DFT results

* rhombohedral BiZn₆IO₁₂ [R-3]: r2SCAN+rVV10 atomic volume 11.4 A^3/atom
* orthorhombic HfTaFeCoAs₂ [Pmn2₁]: r2SCAN atomic volume 15.6 A^3/atom
* triclinic GdGe₁₇Si₆O₄₇F [P1]: r2SCAN K_0 38 GPa
* trigonal Ni₂Pd₅ [P-3]: r2SCAN K_0 179 GPa
* monoclinic RbSbS₃ [P2₁]: HSE06 calculated E_g 2.49 eV
* ScHfTaO6 [Pbcn]: HSE06, of the electrons alone, at long wavelengths optical index n 2.065, linear birefringence 0.069
* magnesium metasilicate perovskite: HSE06 calculated minimum direct band gap 8.04 eV [observed: MgSiO3 (enstatite, Pbca): band gap 8.8 eV (300 K, normal-incidence specular reflectance)]
* trigonal Sr₃InGa₃O₆(AsO₄)₂ [P321]: PBEsol K_0 85 GPa
* rhombohedral Zn₉Ge₈Ta₂O₃₀ [R3]: r2SCAN calculated minimum direct band gap 3.36 eV
* hexagonal Sc₄GeN₃ [P6₃/mmc]: r2SCAN shear modulus μ 120 GPa, Young's modulus E 289 GPa
* orthorhombic copper peroxide [Pbca]: r2SCAN+U+rVV10 atomic volume 9.6 A^3/atom [observed: CuO2 (Fmmm): volume 18.93 Å³/atom (diffraction)]
* orthorhombic AgPbRu₂O₇ [Imma], neutral O vacancy defect, in the oxygen-rich limit: PBEsol formation enthalpy 1.21 eV
* trigonal RaHf₂N₃(0001) [P-3m1]: r2SCAN E_vac − E_F 2.77 eV
* orthorhombic LaCrB₄(010) [Pbam]: r2SCAN surface energy per unit area 2.16 J/m^2
* cubic Cs₂CaMgF₆(211) [Pm-3m]: r2SCAN+rVV10 surface energy per unit area 0.96 J/m^2
* tetragonal mercury telluride [P4₂/mnm]: r2SCAN+rVV10 atomic volume 36.7 A^3/atom [observed: HgTe (F-43m): volume 33.50 Å³/atom (diffraction)]
* rhombohedral PbMg₂ZrO₆ [R-3]: r2SCAN shear modulus μ 72 GPa, Young's modulus E 185 GPa
* hexagonal Ba₃SrRu₂O₉ [P6₃/mmc]: r2SCAN largest local moment 1.41 μB, spontaneous magnetization 0.00 T, energy of the lowest non-ferromagnetic order relative to the ferromagnetic state -52 meV per magnetic atom
* rhombohedral magnesium aluminate [R3m]: r2SCAN formation energy -3.23 eV atom⁻¹ [observed: MgAl2O4 (spinel, Fd-3m): formation enthalpy -2300.3 kJ/mol (298 K, internally consistent dataset, optimised value)]
* ZnTaSbO6 [P42nm]: HSE06 net magnetization 0.00 Bohr magnetons per atom
* siliceous ferrierite (silica) [Immm]: HSE06 calculated minimum direct band gap 7.48 eV [observed: SiO2 (P42/mnm): optical gap 8.75 eV (single crystal, 290 K, optical absorption threshold)]
* trigonal TiFe₃Si₂ [P-3m1]: r2SCAN density ρ 6.91 g/cm^3, decomposition energy (negative if stable) 5 meV atom⁻¹, atomisation energy per atom 5.12 eV atom⁻¹
* Cu(NO3)2 [P21/c]: r2SCAN+rVV10 K_0 18 GPa
* tetragonal Hf₅Ru₃ [P4/mmm]: r2SCAN density ρ 13.78 g/cm^3, decomposition energy (negative if stable) 45 meV atom⁻¹, atomisation energy per atom 6.94 eV atom⁻¹, DOS at the Fermi level 0.61 per eV per atom